Simulation summary

Compound	Symmetry	System	Functional	Remark	Result	observed
tetragonal Ni₃P	-	-	r²SCAN	-	formation energy -0.44 eV per atom	formation enthalpy = -50.2 kcal/mol, or -0.544 eV/atom (298 K)
CuIn₃Se₅	P1, No. 1	-	an optimally tuned hybrid with spin-orbit coupling	-	calculated band gap 1.36 eV	CuIn3Se5 (phase not stated): band gap = 1.23 eV
CaY₄ReIr₂AlH₂₄	P3m1, No. 156	-	r²SCAN	-	net magnetic moment 0.00 μB per atom	-
Ba2Au3Ga5	Ibam	-	r²SCAN	-	resistivity at 300 K 59.4 μΩ cm	-
PaOs₃B	Pm-3m, No. 221	-	r²SCAN+rVV10	-	formation energy -0.39 eV per atom	-
InBS₂	I4/mcm, No. 140	-	r²SCAN with independent particles and HSE06's gap, at long wavelengths	-	long-wave birefringence by independent particles 0.352; long-wave refractive index by independent particles 2.82	-
Sr₂Al₂TiGeO₆(BO₃)₂	P-3, No. 147	-	r²SCAN	-	shear modulus 55 GPa; Young's modulus 142 GPa	-
NiAl₂	Fm-3m, No. 225	-	r²SCAN with the coupling to phonons	-	Sommerfeld coefficient γ in r2SCAN 3.92 mJ/(mol K²)	-
Co₃RuB₅	Cmcm, No. 63	gap: HSE06, wavelength: 248, period: 100, width: 30, height: 150	Meep, on r²SCAN	-	wire-grid extinction ratio at 248 nm 39.4 dB; wire-grid transmittance at 248 nm 43 %	-
B1 ZrN	-	(100)-oriented surface	PBEsol	-	work function 2.33 eV	ZrN (Fm-3m): work function = 3.9 eV
Mg8O	F-43m	-	r²SCAN+rVV10	-	net magnetic moment 0.00 μB per atom	-
NF₃	P-1, No. 2	-	BSE on r²SCAN	-	linear dichroism of the F K edge 14.40 Mb; depth of the F K edge's first peak under the conduction band by the Bethe-Salpeter equation 8.3 eV	-
Ga₂As₂H₂ICl	R3m, No. 160	-	HSE06+D3	-	formation energy -0.40 eV per atom	-
TiNb₂	P-3m1, No. 164	-	r²SCAN+rVV10	-	volume 17.5 Å³ per atom	-
MoCoB	Pnma, No. 62	-	r²SCAN	-	net magnetic moment 0.00 μB per atom	-
Mg₃WO₆	Pc, No. 7	-	r²SCAN+U	-	calculated least direct gap 3.89 eV	-
B2 NiAl	-	-	r²SCAN, Reuss's bound at 300 K	-	Reuss bulk modulus at 300 K by r2SCAN 168.3 GPa	bulk modulus = 158 GPa
Sc₂O₃	Pna2₁, No. 33	(112)-oriented surface	r²SCAN	-	surface energy 1.45 J/m²	-
Ba6IrPtBi	P312	-	r²SCAN+rVV10	-	density 5.67 g/cm³; cohesive energy 3.81 eV/atom; states at Fermi level 1.058 per eV per atom	-
Na₂MgBi₂	P4/nmm, No. 129	-	r²SCAN+rVV10	-	density 5.58 g/cm³; energy above competing phases 42 meV/atom; cohesive energy 2.26 eV/atom; states at Fermi level 0.19 per eV per atom	-
BaPbTi₂O₆	P4mm, No. 99	-	r²SCANh	-	volume 12.7 Å³ per atom	-
Pd3GeO8	R-3m	(0001) surface	r²SCAN	-	ionization potential 6.97 eV	-
ScGa₇P₈	F-43m, No. 216	(331)-oriented surface	r²SCAN	may be polar	surface energy 1.10 J/m²	-
CuPtCl₄	Pbam, No. 55	-	r²SCAN+rVV10	-	net magnetic moment 0.00 μB per atom	-
SnNb₂O₆	Pbcn, No. 60	-	r²SCAN	-	density 5.58 g/cm³; energy above competing phases 65 meV/atom; cohesive energy 6.21 eV/atom	-
SrZnBiH	P3m1, No. 156	-	HSE06	-	volume 22.6 Å³ per atom	-
SiTe₂	I-42d, No. 122	temperature: 300	derived from AMSET without the carriers' screening of phonons (r²SCAN's bands fitted to HSE06's, with spin-orbit coupling), and from the phonons' Boltzmann equation (r²SCAN)	-	peak figure of merit with electrons at 900 K for the lattice scaled from 300 K 0.95	-
CdGa₄Sb₄Se	R3m, No. 160	-	r²SCAN+rVV10	-	lattice thermal conductivity in its best direction at 300 K by the Boltzmann equation in r2SCAN 12.88 W/(m K)	-
CsKSb	Pnma, No. 62	temperature: 300	r²SCAN+rVV10	-	lattice thermal conductivity along c at 300 K by the Boltzmann equation in r2SCAN 0.35 W/(m K)	-
Fe5O6	P21	-	r²SCAN+U	-	shear modulus 50 GPa; Young's modulus 135 GPa	-
LuMgScHfO6	P21	-	r²SCAN	-	density 7.51 g/cm³; cohesive energy 6.94 eV/atom	-
Ta6Si5	Ibam	-	r²SCAN	-	formation energy -0.52 eV per atom	-